Calculated properties

## Ag2CdSiSeTe3 (space group Cm), -2.4% biaxial strain in the (100) plane
TASK results
calculated smallest direct gap: 1.381 eV

## famatinite Cu3SbS4 (space group I-42m), +2.4% biaxial strain in the (100) plane
HSE06 results
remark: doubtful
calculated smallest direct gap: 0.720 eV
experiment: unstrained Cu3SbS4 (famatinite, I-42m): band gap = 0.74 eV (298 K)

## magnesium tin nitride (space group R3m, rhombohedral)
r²SCANh results
calculated smallest direct gap: 0.633 eV
experiment: MgSnN2 (alloy, Fm-3m): band gap = 2.3 eV

## Ga3BP3Sb (space group Amm2)
r²SCAN+D3(BJ) results
calculated smallest direct gap: 1.131 eV

## NaAlS₂ (space group C2/c, monoclinic)
HSE06 results
calculated smallest direct gap: 4.590 eV

## CuAgGa₂Br₈ (space group C2, monoclinic)
B3PW91 results
calculated smallest direct gap: 3.729 eV

## NaBaLaBr₆ (space group P3, trigonal)
DD-RSH-CAM results
calculated smallest direct gap: 6.426 eV

## rutile germanium dioxide (space group P4₂/mnm, tetragonal), under biaxial strain of -1.5% in the (110) plane
optB88-vdW results
calculated smallest direct gap: 0.931 eV
experiment: unstrained GeO2 (rutile, P42/mnm): band gap = 4.68 eV (10 K, optical absorption)

## SrAuH3 (space group R3m)
HSE06 results
calculated smallest direct gap: 3.127 eV

## InGaSe₂ (space group Cm, monoclinic)
HSEsol results
calculated smallest direct gap: 1.770 eV

## SrCu₂Se₂ (space group I4/mmm, tetragonal)
PBEsol+SOC results
calculated smallest direct gap: 0.540 eV

## Ti₂ZrS₄Se₂ (space group P3m1, trigonal), +1% (0001) biaxial strain, out-of-plane dimension fixed
r²SCAN results
calculated smallest direct gap: 0.225 eV

## Cd3Hg2S5 (space group R3m), -2% uniaxial strain along [0001]
CAM-B3LYP results
calculated smallest direct gap: 3.615 eV
energy relative to the unstrained cell: 2.526 meV/atom
uniaxial stress, positive in tension: -1.546 GPa

## scheelite lutetium niobate (space group I4₁/a, tetragonal)
r²SCANh results
calculated smallest direct gap: 5.316 eV

## PbTiO3 (space group P21/m), -3% biaxial strain in the (100) plane
r²SCAN results
calculated smallest direct gap: 3.433 eV

## Ag₂LiInBr₂Cl₄ (space group P1, triclinic)
HSE06 results
calculated smallest direct gap: 3.030 eV

## InGa6N7 (space group R3m)
revPBE0+SOC results
calculated smallest direct gap: 2.585 eV

## SnSi₂Ge₃ (space group I4̄m2, tetragonal), -1% uniaxial deformation along [001]
LC-ωPBE results
calculated smallest direct gap: 5.064 eV

## Ca₂In₄SO₇ (space group R3m, rhombohedral)
HSE06 results
calculated smallest direct gap: 2.684 eV

## MgZn₃O₄ (space group I4/mmm, tetragonal)
HSE06 results
calculated smallest direct gap: 4.278 eV
median energy of the optical transitions: 10.28 eV
experiment: MgZn3O4 (alloy, P63mc): band gap = 3.83 eV (film, optical absorption)

## K₂S₂O₅ (space group P2₁/m, monoclinic)
LDA results
calculated smallest direct gap: 3.437 eV

## tungsten thiotetrachloride (space group P1̄, triclinic)
MVS results
calculated smallest direct gap: 2.277 eV

## Ag2Al2SSe3 (space group C2), +3.6% uniaxial strain along [100]
OFR2 results
calculated smallest direct gap: 1.494 eV

## strontium oxide (space group P6₃/mmc, hexagonal), initialized in the P63/mmc phase
GW (G0W0@r²SCAN) results
calculated smallest direct gap: 4.179 eV
experiment: SrO (NaCl structure, Fm-3m): smallest direct gap = 5.79 eV (2 K, at X)

## 3R-molybdenum disulfide, +2% uniaxial deformation along [11̄00]
PBE0 results
calculated smallest direct gap: 2.904 eV

## CsRbLa₂O₄ (space group P6̄m2, hexagonal)
AM05 results
calculated smallest direct gap: 3.128 eV

## pyrite platinum pernitride, under biaxial strain of +1.6% in the (001) plane
TASK results
calculated smallest direct gap: 1.370 eV

## Ga₂AlTe₃ (space group C2/m, monoclinic)
r²SCAN0 results
calculated smallest direct gap: 2.772 eV

## BaAg₂SnS₄ (space group I222, orthorhombic), -2.4% uniaxial deformation along [010]
LDA results
calculated smallest direct gap: 1.041 eV

## Al₃PAs₂ (space group I4̄m2, tetragonal), under biaxial strain of -2% in the (001) plane
HSE06 results
calculated smallest direct gap: 2.597 eV

## In₂AlAs₂Sb (space group I4̄m2, tetragonal)
HSE06 results
calculated smallest direct gap: 0.755 eV

## HfSn₂C₃ (space group P3m1, trigonal)
PBEsol results
calculated smallest direct gap: 1.456 eV